At the PET-OMat-S (machine-learned potential) level, the neutral Ge<sub>i</sub> defect in rhombohedral TiMg<sub>2</sub>GeO<sub>6</sub> [R3, rhombohedral] (40-atom simulation cell, with respect to the elemental phases) shows a defect formation energy of 5.12 eV.
According to PBE+D3, tetragonal Sn<sub>2</sub>AuCu<sub>2</sub>Ag(100) surface [I4mm, tetragonal] (6.3 Å thick layer) has a vacuum work function of 4.42 eV.
At the PBE+D3(BJ) level, rhombohedral Al<sub>2</sub>In<sub>3</sub>AsSb<sub>4</sub>(11-20) surface [R3m, rhombohedral] (4.4 Å thick layer) (remark: doubtful: it includes the strain energy of another functional's geometry) shows a surface formation energy of 0.49 J/m^2.
At the DFT-PBEsol level, monoclinic zinc germanium dinitride(010) surface [P2<sub>1</sub>/c, monoclinic] (9.6 Å thick layer) shows a mean nearest-neighbour (NN) spacing of 1.871 Å, a film thickness (nucleus to nucleus) of 8.118 Å and a minimum distance between any two atoms of 1.763 Å.
According to r2SCAN+rVV10, a sheet of rhombohedral CrCl3 [R-3] (2 layers) has a hole effective mass (harmonic mean over directions) of 2.588 m_0 and a maximum atom-resolved spin moment of 2.955 Bohr magnetons.
According to DFT-PBEsol, a (001) film of PdAu (about 12 Å thick ({111} on the underlying cubic axes), with Ni for the outermost Pd) has a mean nearest-neighbour (NN) spacing of 2.674 Å, a thickness t measured between outermost atomic centres of 9.174 Å and a distance from a substituted site to the nearest host atom in the film of 2.599 Å.
According to DFT-HSE06, a two-dimensional structure of monoclinic diarsenic tritelluride [C2/m, monoclinic] (1 layer thick) has an E<sub>vac</sub> − E<sub>CBM</sub> of 4.04 eV.
At the optB86b-vdW level, a sheet of rucklidgeite (PbBi2Te4) [R-3m] (2 layers) shows an ionization energy of 5.22 eV.
At the DFT-PBE level, the (0001) surface of beta-Sn3N4 [P63/m] (3.5 Å film) shows an E<sub>vac</sub> − E<sub>CBM</sub> of 4.92 eV.
At the DFT-PBE level, the (10-10) surface of MgCdSe2 [P63mc] (3.7 Å film) shows an E<sub>vac</sub> − E<sub>CBM</sub> of 3.65 eV.
At the DFT-PBEsol level, monoclinic ordered In<sub>0.5</sub>Ga<sub>0.5</sub>Sb(010) surface [Cm, monoclinic] (8.5 Å thick layer) shows an electronic DOS in a window of about ±0.2 eV centered on the Fermi energy of 0.352 states/eV per atom.
According to PET-OMAD-S (machine-learned potential), monoclinic HgSb<sub>4</sub>(001) surface [P2<sub>1</sub>/c, monoclinic] (14.3 Å thick layer) has a surface formation energy of 0.38 J/m^2.
According to DFT-PBEsol, marcasite-type iron diphosphide(010) surface (16.8 Å thick layer) (remark: doubtful: the gap is so narrow that the bands may be crossed or inverted) has a theoretical minimum vertical band gap of 0.257 eV.
At the DFT-r2SCAN level, La substituting for Sr in cubic SrTiO3 [Pm-3m] (1 in 8) shows an a-axis length of 3.916 Å and a per-atom volume change ΔV/V<sub>0</sub> of 0.242 %.
Experimentally, CaSi2 (R-3m) has a formation enthalpy of -151 kJ/mol (C12, 298 K). According to PBE+D3, 6R-CaSi2 [R-3m] (remark: doubtful: it includes the strain energy of another functional's geometry) has a formation energy of -0.40 eV atom⁻¹.
When bulk GaInS3 (P61) is measured, the band gap is 2.73 eV (imaging spectroscopic ellipsometry). At the DFT-PBE level, rhombohedral GaInS<sub>3</sub>(10-10) surface [R32, rhombohedral] (7.4 Å thick layer) shows a theoretical bandgap energy of 1.33 eV.
According to DFT-r2SCAN, the N<sub>O</sub> defect (site 1 of 2) in rhombohedral yttrium indate [R32, rhombohedral] (1-in-18 replacement) has a total spin moment m<sub>s</sub> of the cell of 1 Bohr magnetons and a maximum atom-resolved spin moment of 0.699 Bohr magnetons.
At the r2SCAN+rVV10 level, a two-dimensional structure of orthorhombic ReMoS<sub>3</sub>Se [Pmn2<sub>1</sub>, orthorhombic] (2 ML) shows a theoretical bandgap energy of 0.00 eV.
At the DFT-r2SCAN level, the (100) surface of NiFe [Pmmn] (3.8 Å film) (remark: doubtful: it includes the strain energy of another functional's geometry) shows a surface formation energy of 2.38 J/m^2.
According to rSCAN, orthorhombic ordered Sc<sub>0.5</sub>In<sub>0.5</sub>N [Pmmn, orthorhombic] (remark: doubtful: it includes the strain energy of another functional's geometry) has a formation energy of -1.02 eV atom⁻¹.
According to DFT-PBEsol, the neutral v<sub>Mg</sub> defect (next to 3 In and 9 Mg) in hexagonal InMg<sub>5</sub> [P-62m, hexagonal] (cell size N<sub>atoms</sub> = 36) has an electronic DOS in a window of about ±0.4 eV centered on the Fermi energy of 0.366 states/eV per atom.
At the DFT-PBE level, the (10-10) surface of RuNi [R-3m] (3.7 Å film) (remark: doubtful: it includes the strain energy of another functional's geometry) shows a surface formation energy of 2.55 J/m^2.
At the DFT-PBEsol level, cubic Al<sub>2</sub>CoIr(110) surface [Fm-3m, cubic] (16.5 Å thick layer) shows a theoretical bandgap energy of 0.00 eV.
At the SevenNet-0+D3(BJ) (machine-learned potential) level, monoclinic In<sub>4</sub>AgCu<sub>3</sub>S<sub>8</sub> [C2, monoclinic] shows a mean atomic volume of 21.7 Å³ per atom.